Simulation summary

NiIn2 (space group Fm-3m), +1% biaxial strain in the (001) plane by r²SCAN+rVV10 -> volume 19.5 Å³ per atom
trigonal MgCdZnO₃ (space group P3m1), -0.5% biaxial strain in the (0001) plane by PET-MAD-S 1.6 (machine-learned potential) -> volume 13.1 Å³ per atom
monoclinic ordered Sn₀.₁₂₅Ge₀.₁₂₅Si₀.₇₅ (space group Cm) by MACE-MPA-0 (machine-learned potential) -> volume 22.4 Å³ per atom
wurtzite BP by vdW-DF3-opt2 -> volume 11.7 Å³ per atom; vs experimental value: BP (F-43m): volume 11.77 Å³/atom (diffraction)
tetragonal CsRb₂ReO₄ (space group I4̄), +0.8% biaxial strain in the (001) plane by MACE-MPA-0+D3(BJ) (machine-learned potential) -> volume 22.1 Å³ per atom
orthorhombic AgCuSn (space group Pmc2₁) by DFT-r2SCAN -> volume 18.6 Å³ per atom
tetragonal CoNi₄Al₅ (space group P4/mmm) by rSCAN -> volume 11.6 Å³ per atom
tetragonal CaMg₂Pd₂ (space group I4/mmm) by DFT-r2SCAN -> volume 20.8 Å³ per atom
CaCu2GaGe (space group I4mm) by optB86b-vdW -> volume 17.6 Å³ per atom
tetragonal Ta₂V₂WMn (space group P4mm) by PET-OMat-S (machine-learned potential) -> volume 15.0 Å³ per atom
cubic SrAg₂Y (space group Fm3̄m) by PET-OMat-S (machine-learned potential) -> volume 26.8 Å³ per atom
orthorhombic ZrTi₂N (space group Cmmm) by OFR2 -> volume 14.9 Å³ per atom
zinc-blende GaBi (space group F4̄3m) by AM05 -> volume 32.0 Å³ per atom
hexagonal FeGa₂Si (space group P6₃/mmc) by DFT-PBEsol -> volume 13.4 Å³ per atom
rhombohedral ordered AlAs₀.₄P₀.₆ (space group R3m), +0.75% biaxial strain in the (0001) plane by DFT-PBEsol -> volume 21.6 Å³ per atom
trigonal Sn₄Si₃C (space group P3m1) by DFT-r2SCAN -> volume 24.4 Å³ per atom